Calculated properties

PET-MAD-S 1.6 (machine-learned potential) run on K2S3 (Cmc21) finished: E_form = -1.0 eV atom⁻¹; vs observed: formation enthalpy = -467 kJ/mol (at 298 K, from a table of recommended values)
PBE+D3(BJ) run on BrMoP (R3m, #160), two-dimensional structure, 1-layer slab finished: mean distance to the closest neighbouring atom = 2.509 Å, separation of the outermost nuclei along the surface normal = 3.442 Å, unit-cell edge length a = 3.215 Å
WC run on AsKO3Zn4 (P-6m2, #187) finished: cell volume per atom = 16 Å³ per atom
PBE+D3(BJ) run on (11-20) AlBN2 surface (P3m1, #156), slab thickness = 4.3 Å (remark: doubtful: it includes the strain energy of another functional's geometry) finished: specific surface energy = 1.9 J/m^2
DFT-PBEsol run on zinc silicate (Pbam, #55) finished: lowest optical phonon frequency at Γ (imaginary shown as negative) = 80.95 cm^-1, relative permittivity ε_r (electronic contribution, averaged over directions) = 4.220
HSE06@PBE run on (110) zincblende GeSi surface, 3.9 Å film with H-terminated surfaces finished: theoretical electronic band gap = 2.9 eV; vs observed: Si0.5Ge0.5 (alloy, amorphous): optical gap = 1.43 eV (film, hydrogenated a-Si,Ge:H, about 50 at.% Ge, magnetron sputtered, Tauc plot)
PET-OMat-S (machine-learned potential) run on Co8FeSe8 (Fm-3m, #225) finished: isotropic shear modulus μ (Hill approximation) = 40.44 GPa, E_VRH = 106.3 GPa, single-crystal elastic constant C11 = 156.9 GPa, single-crystal elastic constant C12 = 64.30 GPa, single-crystal elastic constant C44 = 36.94 GPa, highest Gamma-point phonon wavenumber of the calculated cell = 316.5 cm^-1
DFT-PBEsol run on Heusler TiFe2Sn (Fm-3m) finished: E_form = -0.4 eV atom⁻¹
DFT-PBEsol run on BCMg (P-6m2, #187), Cl-on-B substitution (Cl_B), 25% Cl doping finished: average distance from the dopant site to its 3 nearest neighbors = 2.518 Å, relative change in mean atomic volume = 24.51 %
PBEsol+D3(BJ) run on wurtzite GaSb (P63mc), (10-10) surface, 14.9 Å film finished: EA = 3.9 eV; vs observed: GaSb (F-43m): electron affinity = 4.06 eV (approximate value)
DFT-PBEsol run on (11-20) Pb2SSe surface (R-3m, #166), slab thickness = 4.3 Å finished: EA = 3.2 eV
PBE+D3(BJ) run on Al3GaSb4 (P-43m, #215) finished: transverse acoustic velocity v_T in polycrystalline form = 2.550 km s⁻¹, θ_D from elastic constants = 274.6 K